First-principles data

formula & symmetry & system & method & remark & result & measured \\
\hline
TiO$_{2}$-B & - & +3.6% uniaxial deformation along [001] & DFT-PBE & - & a-axis lattice constant 12.16 angstrom; b 3.739 angstrom; c-axis lattice parameter 6.864 angstrom; mass density 3.572 g/cm3; average nearest-neighbor distance 1.862 angstrom; shortest center-to-vertex distance in the Ti coordination polyhedron 1.784 angstrom & TiO2 (C2/m): a = 12.197, b = 3.754, c = 6.535 Å (on the paper's own axes); unstrained TiO2 (TiO2(B), monoclinic, C2/m): density = 3.73 g/cm³ \\
Ir$_{3}$CoO$_{6}$ & Cmmm, no. 65 & - & PBE+U & - & maximum site-projected spin moment 2.700 μB & - \\
CoNiAl2 & P4/mmm & - & DFT (LDA) & - & electronic DOS in a window of about ±0.2 eV centered on the Fermi energy 0.569 states/eV per atom; average electron speed at the Fermi level 3.839 10⁵ m/s & - \\
ordered ZnS$_{0.5}$Se$_{0.5}$ & P3m1, no. 156 & under biaxial strain of +2.4% in the (0001) plane, other dimensions fixed & DFT-PBEsol & - & lowest zone-centre optic mode frequency (negative when imaginary) 39.94 cm-1 & - \\
Ba2GeVS6 & P-3m1 & - & DFT-PBEsol & - & mass density 4.486 g/cm3; average nearest-neighbor distance 2.573 angstrom; a-axis lattice constant 6.637 angstrom; c-axis lattice parameter 5.730 angstrom; average distance from the Ge site to its 6 nearest neighbors 2.386 angstrom & - \\
TiSiC$_{2}$ & P6$_{3}$mc, no. 186 & - & DFT-PBE & - & atomic volume 11.8 A^3/atom & - \\
Al2B4N5P & Cm & - & r2SCAN+rVV10 & - & electronic DOS in a window of about ±0.4 eV centered on the Fermi energy 0.083 states/eV per atom & - \\
ordered HfS$_{0.5}$Se$_{1.5}$ & - & nanosheet, in-plane strain: +3%, biaxial & DFT-PBEsol & - & electron affinity 5.06 eV & - \\
MgCd$_{2}$SSe$_{2}$ & P-3m1, no. 164 & - & PET-OMat-S (machine-learned potential) & - & bulk modulus B 66 GPa & - \\
Pb$_{5}$SnS$_{4}$Se$_{2}$ & C2/m, no. 12 & under uniaxial strain of +3% in the [010] direction, other dimensions fixed & DFT-r2SCAN & - & conduction-band effective mass 0.17 m_0 & - \\
ordered YGa$_{0.5}$Al$_{1.5}$N$_{3}$ & P3m1, no. 156 & - & PW91 & doubtful: it includes the strain energy of another functional's geometry & formation energy from the elements -1.02 eV/atom & - \\
GeC3O8 & C2 & - & optB88-vdW & - & conduction-band effective mass 0.89 m_0 & - \\
SnSi$_{2}$O$_{6}$ & C2, no. 5 & under biaxial strain of +1.6% in the (001) plane, other dimensions fixed & rigid-ion Morse (force field) & - & E(ε) − E(0) 1.364 meV per atom; avg. in-plane stress (+ = tension) 0.955 GPa & - \\
Ti & Im-3m & - & PET-OMat-S (machine-learned potential) & doubtful: the cell is unstable against strain in DFT & G$_{H}$ 13.35 GPa; polycrystalline Young's modulus (Hill) 38.23 GPa; elastic stiffness coefficient c$_{11}$ 97.62 GPa; elastic stiffness coefficient c$_{12}$ 92.08 GPa; elastic stiffness coefficient c$_{44}$ 32.41 GPa; Hill-averaged Poisson ratio 0.432 & shear modulus = 15.3 GPa (β (bcc), 1273 K, average computed from measured single-crystal constants); Ti (hcp, P63/mmc): Young's modulus = 116 GPa (293 K), Poisson's ratio = 0.33 \\
ordered NbMoS$_{0.5}$Se$_{3.5}$ & P3m1, no. 156 & - & DFT (LDA) & doubtful: it includes the strain energy of another functional's geometry & formation energy from the elements -0.85 eV/atom & - \\
ordered InSb$_{0.25}$P$_{0.75}$ & P-43m, no. 215 & lattice parameters set to In$_{4}$SbAs$_{3}$ values & DFT-HSE06 & - & calculated direct band gap 0.549 eV & - \\
Ba2HfO4 & I4/mmm & at 12 GPa & DFT-PBE & without LO-TO splitting & highest phonon wavenumber at q = 0 (without LO–TO splitting) 611 cm-1 & - \\
NiAs-type CrAs & P63/mmc & - & DFT (LDA) & - & formation energy from the elements -0.15 eV/atom & - \\
HfPtSe$_{4}$ & P2/m, no. 10 & ε$_{biax}$ = -2% in the (100) plane & PBE+D3(BJ) & - & first-shell Se bond distance (max.) 2.653 angstrom; strain perpendicular to the (100) plane 1.784 % & - \\
wurtzite GaAs & P63mc & +2% biaxial strain in the (10-10) plane, other dimensions held & GFN1-xTB (tight binding) & - & E(ε) − E(0) 7.749 meV per atom; avg. in-plane stress (+ = tension) 2.457 GPa & - \\
CdRhGe3 (cadmium rhodium germanide) & I4mm, no. 107 & - & LAK & doubtful: it includes the strain energy of another functional's geometry & formation energy from the elements 0.03 eV/atom & - \\
Ru$_{2}$SnSeS$_{2}$ & Pc, no. 7 & - & SevenNet-0+D3(BJ) (machine-learned potential) & without LO-TO splitting & highest phonon wavenumber at q = 0 (without LO–TO splitting) 374 cm-1 & - \\
Ni$_{3}$Au$_{2}$Cd$_{3}$ & Pmmm, no. 47 & ε$_{biax}$ = +1.6% in the (001) plane & DFT-PBE & - & atomic volume 16.2 A^3/atom & - \\
CuAu-ordered In$_{0.5}$Ga$_{0.5}$Sb & - & under uniaxial strain of +2% in the [110] direction, other dimensions fixed & DFT-PBEsol & - & lowest zone-centre optic mode frequency (negative when imaginary) 43.12 cm-1 & - \\
ordered Cd$_{0.5}$Zn$_{0.5}$S$_{0.5}$Se$_{0.5}$ & R3m, no. 160 & - & RPBE & - & G$_{H}$ 17.85 GPa; polycrystalline Young's modulus (Hill) 47.95 GPa; elastic stiffness coefficient c$_{11}$ 82.29 GPa; elastic stiffness coefficient c$_{12}$ 38.75 GPa; elastic stiffness coefficient c$_{13}$ 32.27 GPa & - \\
Bi$_{2}$Te$_{3}$ & - & nanosheet, in-plane strain: +1%, biaxial & PBE0@PBE & - & ionization potential (IP) 6.01 eV & - \\
Ca$_{2}$ZrSnO$_{6}$ & P4/mmm, no. 123 & lattice parameters set to Sr$_{2}$ZrSnO$_{6}$ values & DFT-PBE & doubtful & reciprocal of the direction-averaged inverse hole effective mass 1.436 m_0 & - \\
FePtNi$_{2}$ & Cmmm, no. 65 & - & DFT (LDA) & - & electronic DOS in a window of about ±0.2 eV centered on the Fermi energy 1.054 states/eV per atom; average electron speed at the Fermi level 2.761 10⁵ m/s; DOS spin polarization near E$_{F}$ -59.87 %; maximum site-projected spin moment 2.838 μB & - \\
PbHgSSe & Pmm2, no. 25 & - & DFT-PBE & - & atomic volume 28.2 A^3/atom & - \\
HgTe & P3221 & - & PBE0 & - & calculated direct band gap 1.879 eV & HgTe (F-43m): band gap = 0 eV (a semimetal, at an unstated temperature) \\
Na$_{4}$RuIrO$_{6}$ & C2, no. 5 & 6 GPa & MACE-MPA-0 (machine-learned potential) & - & atomic volume 11.1 A^3/atom & - \\
NaAgNb$_{2}$O$_{6}$ & R3, no. 146 & - & AM05 & - & atomic volume 12.0 A^3/atom & - \\